fluorite-type SrCl2 (Fm-3m), +1.2% biaxial strain in the (111) plane by evGW0@r2SCAN => calculated E_g^dir 8.362 eV [experiment: unstrained SrCl2 (Fm-3m): band gap 7.5 eV]
SrBa3O4 (Pm-3m), [110]–[001] shear strain: +3% by hybrid DFT (HSE06) => calculated E_g^dir 3.443 eV
brookite TiO2 (Pbca) by hybrid DFT (HSE06) => calculated E_g^dir 3.886 eV [experiment: band gap 3.2 eV (brookite, direct)]
Ga3AlMg2O8 (R-3m), [11-20]–[1-100] shear strain: +3% by hybrid DFT (HSE06) => calculated E_g^dir 5.361 eV, strain energy 2.942 meV atom⁻¹, shear stress σ_s 3.104 GPa
ScRbGeCl6 (P312), under biaxial strain of -1.5% in the (10-10) plane by GAM => calculated E_g^dir 3.212 eV
In3Al4Sb7 (R3m) by hybrid DFT (HSE06) => calculated E_g^dir 1.173 eV
Mg2HgI4 (R-3m) by hybrid DFT (HSE06) => calculated E_g^dir 3.752 eV
ScGa5InP7 (R3m) by optB86b-vdW => calculated E_g^dir 1.148 eV
RbAsTe2 (R3m) by hybrid DFT (HSE06) => calculated E_g^dir 1.540 eV
Ga2InN3 (I-4m2) by hybrid DFT (HSE06) => calculated E_g^dir 1.849 eV
CaSbO2Cl (P21/m), under biaxial strain of -1% in the (001) plane by revTPSS => calculated E_g^dir 3.986 eV
RbTlPdF3Br (Pm), +2% biaxial strain in the (001) plane, other dimensions held by GW (G0W0 from HSE06) => calculated E_g^dir 4.954 eV
tetragonal MoMgSr2O6 by HSE12 => calculated E_g^dir 4.092 eV [experiment: band gap 2.7 eV (powder, diffuse reflectance)]
RhTiAs (F-43m), +2% axial strain in the [111] direction by SCAN+rVV10 => calculated E_g^dir 1.711 eV
BeCaF4 (I41/a) by optPBE-vdW => calculated E_g^dir 8.084 eV
Al3In5P5As3 (P3m1) by hybrid DFT (HSE06) => calculated E_g^dir 1.462 eV
Pb4HgS2Se3 (R3m) by r2SCAN+rVV10 => calculated E_g^dir 0.971 eV
GaNbO4 (I-4m2) by optB86b-vdW => calculated E_g^dir 1.918 eV
Ga2In2Se3Te (Cm) by HSE06+D3(BJ) => calculated E_g^dir 1.169 eV, hole effective mass (harmonic mean over directions) 0.234 m0, Hill shear modulus 19.86 GPa, Young's modulus E in the Hill approximation 49.87 GPa, Poisson's ratio (Hill) 0.255
MgBaO2 (P4/nmm) by DFT (r2SCAN) => calculated E_g^dir 3.347 eV
SnPbSSe (R-3m) by hybrid DFT (HSE06) => calculated E_g^dir 0.222 eV
Cd2SeTe (R3m), +2% uniaxial strain along [0001] by TASK => calculated E_g^dir 1.374 eV
Te2Se (R3m), +2.4% biaxial strain in the (0001) plane by MN15 => calculated E_g^dir 1.772 eV
Mg2C3 (Pnnm), under biaxial strain of -1.2% in the (001) plane by hybrid DFT (HSE06) => calculated E_g^dir 3.737 eV, strain energy 2.400 meV atom⁻¹, average of the two in-plane principal stresses (tension taken as positive) -2.493 GPa
wurtzite CdO, under biaxial strain of +4.5% in the (10-10) plane by HISS => calculated E_g^dir 1.790 eV, strain energy 22.12 meV atom⁻¹, average of the two in-plane principal stresses (tension taken as positive) 5.178 GPa [experiment: unstrained CdO (Fm-3m): smallest direct gap 2.3 eV (approximate)]
Al2In3NP4 (Imm2) by hybrid DFT (HSE06) => calculated E_g^dir 0.940 eV
LuK3Br6 (C2/m), lattice parameters set to K3LaBr6 values by DFT (LDA) => calculated E_g^dir 3.883 eV
ringwoodite (Mg2SiO4), +1.5% axial strain in the [111] direction by PBEsol+D3(BJ) => calculated E_g^dir 4.797 eV [experiment: unstrained Mg2SiO4 (forsterite, Pnma): band gap 8.7 eV (300 K, normal-incidence specular reflectance)]
AlGaBSb3 (Imm2) by revM06 => calculated E_g^dir 1.921 eV
CaBe2PAs (I4mm) by HSEsol => calculated E_g^dir 1.338 eV
Mg5CaSe6 (C2/m), under biaxial strain of -0.5% in the (100) plane by PBE0 => calculated E_g^dir 4.076 eV
PbHg2SSe2 (P3m1) by hybrid DFT (HSE06) => calculated E_g^dir 0.682 eV, hole effective mass (harmonic mean over directions) 0.247 m0